Computed values

formula, space group, method, result, observed
Hf2Ge3SiN8, "R-3m, rhombohedral", DFT (PBEsol), mean atomic volume 10.8 Å^3/atom, -
In2Al4AsP5, "P3m1, trigonal", GFN1-xTB (tight binding), mean atomic volume 23.0 Å^3/atom, -
Cd2AsP3, "C2, monoclinic", PET-OMAD-S (machine-learned potential), incompressibility 48 GPa, -
Bi2TeSe2, "C2/m, monoclinic", PBE+D3(BJ), mean atomic volume 29.9 Å^3/atom, Bi2TeSe2 (R-3m): volume = 29.43 Å³/atom (diffraction)